Calculated properties

compound & symmetry & system & theory & remark & result & measured \\
\hline
GeSi2N4 & Pm & - & PBE & - & mean electron mass 0.40 electron masses & - \\
tetrataenite (NiFe) & - & - & AM05 & - & volume 11 Å³ per atom & volume = 11.49 Å³/atom (diffraction) \\
half-Heusler TiCoSb & F$\bar{4}$3m & P = 6 GPa & B3LYP & - & calculated smallest direct gap 3.012 eV & - \\
marcasite-type FeSe$_{2}$ & - & -1.5% [001] uniaxial strain & PBE & doubtful & lattice constant a 4.836 Å; lattice constant b 5.796 Å; lattice constant c 3.552 Å; density 7.132 g/cm³; mean distance to the nearest neighbour 2.371 Å; shortest distance from Fe to its first shell of neighbours 2.371 Å & FeSe2 (Pnnm): a = 4.804, b = 5.784, c = 3.586 Å (diffraction, on the paper's own axes); unstrained FeSe2 (marcasite, Pnnm): density = 7.05 g/cm³ (from X-ray cell) \\
RuRhCo$_{2}$ & Cm & -1% (010) biaxial strain & PBE & - & net moment 0.7 μB per atom & - \\
CsNa$_{2}$ & P6$_{3}$/mmc & - & MACE-MPA-0 (machine-learned potential) & - & volume 58 Å³ per atom & - \\
chalcopyrite CuInSe$_{2}$ & I$\bar{4}$2d & -1% [001] uniaxial strain & PBE+D3(BJ) & - & volume 25 Å³ per atom & unstrained CuInSe2 (I-42d): volume = 24.29 Å³/atom (diffraction) \\
cubic GaN & - & - & LDA & - & shear modulus (Hill average) 111.9 GPa; Young's modulus (Hill average) 283.5 GPa; elastic constant C11 288.6 GPa; elastic constant C12 159.2 GPa; elastic constant C44 161.5 GPa & C11 = 285 GPa (4.7 K, picosecond acoustics); GaN (F-43m): Young's modulus = 293 GPa (film, Berkovich nanoindentation), C12 = 149 GPa (film, 515 nm, 295 K, surface Brillouin scattering), C44 = 157.7 GPa (film, 515 nm, 295 K, surface Brillouin scattering); GaN (P63mc): shear modulus = 120 GPa (isotropic average) \\
W$_{2}$MoGe$_{3}$Si$_{3}$ & I4mm & - & LDA & - & density of states within about 0.2 eV of the Fermi level 0.182 states/eV per atom & - \\
wurtzite GaP & - & -1.6% [0001] uniaxial strain & PBEsol & without LO-TO splitting & top optical phonon 378 cm⁻¹ & unstrained GaP (zinc blende, F-43m): highest zone-centre phonon = 367 cm⁻¹ (Raman spectroscopy) \\
Sr2ScNbO6 & P4/mmm & - & WC & - & mean electron mass 0.42 electron masses & - \\
GaAl$_{2}$BN$_{4}$ & Pm & - & PET-OMat-S (machine-learned potential) & - & volume 10 Å³ per atom & - \\
YRh$_{3}$C & Pm$\bar{3}$m & - & PBE & - & lowest optical phonon at the zone centre (negative if imaginary) 113.2 cm⁻¹ & - \\
LiBeBi & P4/nmm & - & PET-OMat-S (machine-learned potential) & - & volume 19 Å³ per atom & - \\
CaAu$_{2}$O$_{4}$ & I4$_{1}$/a & fixed SrAu$_{2}$O$_{4}$ cell & PBEsol & doubtful & hole mass (harmonic mean over directions) 2.245 m_e & - \\
8H-SiC & - & -1.5% (0001) biaxial strain & GFN1-xTB (tight binding) & - & volume 11 Å³ per atom & unstrained SiC (8-layer polytype, P63mc): volume = 10.34 Å³/atom (diffraction) \\
Cu$_{2}$Al$_{2}$S$_{3}$Se & C2 & - & PET-MAD-S 1.6+D3(BJ) (machine-learned potential) & - & energy of formation -0.9 eV per atom & - \\
InAl$_{2}$Sb$_{3}$ & P3m1 & - & r2SCAN+rVV10 & - & volume 24 Å³ per atom & - \\
CSi3 & P-4m2 & - & PET-OMAD-S (machine-learned potential) & without LO-TO splitting & top optical phonon 650 cm⁻¹ & - \\
TaNbAsP & Imm2 & +1.6% [010] uniaxial strain & r²SCAN & - & density of states within about 0.2 eV of the Fermi level 0.136 states/eV per atom; energy relative to the unstrained cell 2.931 meV/atom; uniaxial stress, positive in tension 3.564 GPa & - \\
CoCu$_{3}$Al$_{8}$ & C2 & - & SevenNet-0 (machine-learned potential) & - & energy of formation -0.3 eV per atom & - \\
Mg$_{4}$VN$_{4}$ & P$\bar{4}$3m & - & LDA & - & net moment 0.1 μB per atom & - \\
K5AuCSe & R3m & - & SevenNet-0 (machine-learned potential) & - & elastic constant C11 16.81 GPa; elastic constant C12 7.29 GPa; elastic constant C13 1.45 GPa; elastic constant C33 10.24 GPa; elastic constant C44 0.00 GPa & - \\
HfZn$_{2}$ & Fd$\bar{3}$m & fixed HfCo$_{2}$ cell & r²SCAN & - & bulk modulus 235 GPa & - \\